Simulation summary

When the (100) surface plane of Ni2GeSi (Pmn2_1) (film 6.8 angstroms in thickness) is calculated with GGA-PBEsol, the work function is 4.7 eV.

We ran GGA-PBEsol on the (110) surface plane of CsCl-type TiZn (film 6.6 angstroms in thickness) and found that its surface energy is 2.1 J/m^2.

We ran GGA-PBEsol on the (010) surface plane of Pt5NiGe3Si (Amm2) (film 5.2 angstroms in thickness) and found that its average nearest-neighbor distance is 2.409 Å, its film thickness (nucleus to nucleus) is 3.437 Å and its minimum nearest-neighbour distance is 2.272 Å.

When HgCd2S2Se (P3m1) is calculated with PET-OMat-S (machine-learned potential), the cell volume per atom is 28 Å3/atom.

When Sn3S4Se2 (Cm) is calculated with PBE+D3(BJ), the calculated energy gap is 0.9 eV.

We ran DFT-LDA on the (001) surface plane of NbPdSi (Pnma) (film 15.0 angstroms in thickness) (remark: doubtful: it includes the strain energy of another functional's geometry) and found that its surface energy is 2.6 J/m^2.

When a neutral oxygen interstitial in NbWMoSi6 (Fmm2) (27 atoms/cell) is calculated with r²SCAN+rVV10, the density of states within about 0.4 eV of the Fermi energy is 0.228 states/eV per atom.

We ran HSE06@PBE on GeSiS2Se2 (C2) and found that its calculated largest gap near E_F is 2.450 eV and its calculated energy separation between the highest filled and lowest empty states is 2.450 eV.

We ran GGA-PBEsol on the (11-20) surface plane of PbSnSSe (R3m) (film 10.5 angstroms in thickness) and found that its average nearest-neighbor distance is 2.679 Å, its film thickness (nucleus to nucleus) is 8.273 Å and its minimum nearest-neighbour distance is 2.493 Å.

When the (11-20) surface plane of GaAlN2 (P3m1) (film 4.7 angstroms in thickness) is calculated with HSE06@PBE, the IP is 6.2 eV.

We ran WC on MgFeF4 (Cmmm) and found that its largest single-site spin moment (m_max) is 3.562 μ_B.

When BiSb3Te6 (alloy, R-3m) is measured, the band gap is 0.17 eV (FTIR absorption edge). When BiSb3Te6 (Pm) is calculated with HSEsol, the calculated energy gap is 0.2 eV.

We ran GGA-PBE on the (11-20) surface of CuPt-ordered InGaSb2 (R3m) (4.5 Å film) and found that its electron affinity is 3.8 eV.

We ran GGA-PBEsol on a (10-10) film of AlCu (about 7 Å thick ({211} on the underlying cubic axes), with Ag for the outermost Cu) and found that its work function is 4.4 eV.

We ran GGA-PBEsol on a substitutional boron impurity at the aluminum site (next to 9 Al and 3 Cu) in CuAl3 (C2/m) (on 1 of 27 sublattice sites) (remark: doubtful) and found that its ΔE_sub is 2.2 eV.

When FeSbAs (Pmn21) is calculated with GGA-PBE, the a is 3.046 Å, the lattice parameter b is 5.564 Å and the cell parameter along the c axis is 6.270 Å.